{"formula": "K2BaSrSb2", "sg": "#187", "xc": "r2SCAN+rVV10", "formation energy [eV per atom]": -1.00}
{"formula": "MoOsB", "sg": "Pnma", "xc": "r2SCAN", "formation energy [eV per atom]": -0.10}
{"formula": "α-TiO", "sg": "C2/m", "xc": "r2SCAN", "formation energy [eV per atom]": -2.75, "experiment": "formation enthalpy = -542.6 kJ/mol (298 K, Kubaschewski thermochemical tables)"}
{"formula": "Cd2P2O7", "sg": "P-31m", "xc": "r2SCAN", "formation energy [eV per atom]": -2.04}
{"formula": "CsNp2O7", "sg": "#99", "xc": "r2SCAN", "formation energy [eV per atom]": -2.70}
{"formula": "Rb3VSe4", "sg": "#217", "xc": "PBE", "formation energy [eV per atom]": -1.03}
{"formula": "CaTiN2", "sg": "#59", "case": "non-spin-polarized", "xc": "r2SCAN", "formation energy [eV per atom]": -1.64}
{"formula": "Li8Ga3", "sg": "R-3m", "xc": "PBE", "formation energy [eV per atom]": -0.24}
{"formula": "CaNiSn", "sg": "P4/nmm", "xc": "PBEsol", "formation energy [eV per atom]": -0.50}
{"formula": "BiIn2Te2", "sg": "#166", "xc": "r2SCAN+rVV10", "formation energy [eV per atom]": -0.34}
{"formula": "UNb5B4", "sg": "#83", "xc": "PBE", "formation energy [eV per atom]": -0.39}
{"formula": "BaAl2TeSe3", "sg": "#39", "xc": "HSEsol", "formation energy [eV per atom]": -1.37}
{"formula": "ScNi2As2", "sg": "I4/mmm", "xc": "r2SCAN", "formation energy [eV per atom]": -0.67}
{"formula": "LaRh2Ge2", "sg": "#139", "xc": "PBE", "formation energy [eV per atom]": -0.90}
{"formula": "CsYMgCl6", "sg": "#149", "xc": "r2SCAN", "formation energy [eV per atom]": -2.44}
{"formula": "TlSnF3", "sg": "#8", "xc": "r2SCAN+rVV10", "formation energy [eV per atom]": -2.25}
{"formula": "ThRuP", "sg": "#187", "xc": "r2SCAN+rVV10", "formation energy [eV per atom]": -1.06}
{"formula": "Ni3Pd4H2", "sg": "#119", "xc": "r2SCAN", "formation energy [eV per atom]": 0.00}
{"formula": "Ta3OsB3", "sg": "Cmcm", "case": "no spin", "xc": "r2SCAN", "formation energy [eV per atom]": -0.71}
{"formula": "Li8IrO6", "sg": "R-3", "xc": "r2SCAN", "formation energy [eV per atom]": -1.80}
{"formula": "AgCrSe2 (silver chromium diselenide)", "sg": "#160", "xc": "r2SCAN", "formation energy [eV per atom]": -0.55}
{"formula": "Ti8O", "sg": "#164", "xc": "PBE", "formation energy [eV per atom]": -0.57}
{"formula": "SrF2 (strontium fluoride)", "sg": "#189", "xc": "r2SCAN+rVV10", "formation energy [eV per atom]": -4.26, "experiment": "SrF2 (cubic, Fm-3m): formation enthalpy = -1217.1 kJ/mol (298 K)"}
{"formula": "MnThO3", "sg": "Pnma", "xc": "r2SCAN+U", "formation energy [eV per atom]": -3.22}
{"formula": "PdPb2Bi", "sg": "#64", "case": "non-spin-polarized", "xc": "r2SCAN", "formation energy [eV per atom]": -0.14}
{"formula": "ReSi (rhenium monosilicide)", "sg": "#221", "xc": "r2SCAN", "formation energy [eV per atom]": -0.14, "experiment": "ReSi (cubic, P213): formation enthalpy = -10.2 kcal/mol, or -0.221 eV/atom"}
{"formula": "Ba3CrTe5", "sg": "#193", "xc": "r2SCAN+rVV10", "formation energy [eV per atom]": -1.50}
{"formula": "WMo2O6", "sg": "P42nm", "xc": "r2SCAN+U", "formation energy [eV per atom]": -2.08}
{"formula": "LiScCo4", "sg": "#216", "xc": "r2SCAN", "formation energy [eV per atom]": -0.09}
{"formula": "Ba2MgTeO6", "sg": "Fm-3m", "xc": "r2SCAN", "formation energy [eV per atom]": -2.52}
{"formula": "Ti2Ni5Pt", "sg": "Ama2", "xc": "r2SCAN", "formation energy [eV per atom]": -0.56}
{"formula": "MoH", "sg": "Fm-3m", "xc": "r2SCAN", "formation energy [eV per atom]": 0.06}